Computed values

crystal & space group & expt. & method & remark & formation energy [eV atom⁻¹] \\
\hline
tetragonal AgCuSe4SnZn & I-4 & - & r2SCAN meta-GGA & - & -0.44 \\
monoclinic GaLaSi & C2/m & - & SG4 & - & -0.69 \\
B4NP2As & R3m & - & PET-OMat-S (machine-learned potential) & - & -0.13 \\
cubic LiLuPtSn & F-43m & - & DFT-LDA & - & -0.98 \\
cubic FLi3O4S & P-43m & - & MS-B86bl & - & -1.95 \\
MnFeAl3 & Cmcm & - & r2SCAN meta-GGA & doubtful & -0.19 \\
SrCuGe3 & I4mm & - & rSCAN & - & -0.33 \\
orthorhombic I3NaSn & Cmc2_1 & - & r2SCAN meta-GGA & doubtful: it includes the strain energy of another functional's geometry & -1.04 \\
monoclinic Ba2BrN2 & C2/c & - & DFT (PBEsol) & - & -1.29 \\
orthorhombic Li4Ta3W3 & Amm2 & - & BEEF-vdW & - & 0.49 \\
cubic AgCaCdIn & F-43m & - & r2SCAN meta-GGA & - & -0.32 \\
tetragonal Ag2Cu & P4/mmm & - & r2SCAN+SOC & - & 0.08 \\
Sc2Pd2Zn & Immm & - & HSE06 hybrid DFT & doubtful: it includes the strain energy of another functional's geometry & -0.87 \\
tetragonal AlC2Zr & P4/mmm & - & r2SCAN meta-GGA & - & -0.10 \\
hexagonal Ir3Zn & P-6m2 & - & HSE06 hybrid DFT & - & -0.04 \\
trigonal magnesium orthosilicate (Mg2SiO4) & P-3m1 & Mg2SiO4 (olivine, Pnma): formation enthalpy = -2170.4 kJ/mol (298.15 K) & SOGGA & - & -2.80 \\
NiB & Pnma & NiB (Cmcm): formation enthalpy = -46 kJ/mol (quoted from thermochemical reference data) & MACE-MPA-0 (machine-learned potential) & - & -0.25 \\
HfCoCuSi2 & I-4m2 & - & RPA@r2SCAN & - & -0.44 \\
tetragonal AgAuCa6Sn4 & I4/mmm & - & r2SCAN meta-GGA & - & -0.65 \\
tetragonal CoHfMoZr & P4mm & - & MS-B86bl & - & -0.21 \\
cubic MoO4Sn & P2_13 & - & r2SCAN+rVV10 & - & -1.92 \\
orthorhombic B2BeC2 & Pnnm & - & DFT (PBEsol) & - & 0.02 \\
cubic MoSi & P2_13 & - & DFT-LDA & doubtful: it includes the strain energy of another functional's geometry & -0.41 \\
Al3In2As5 & Imm2 & - & TM & - & -0.31 \\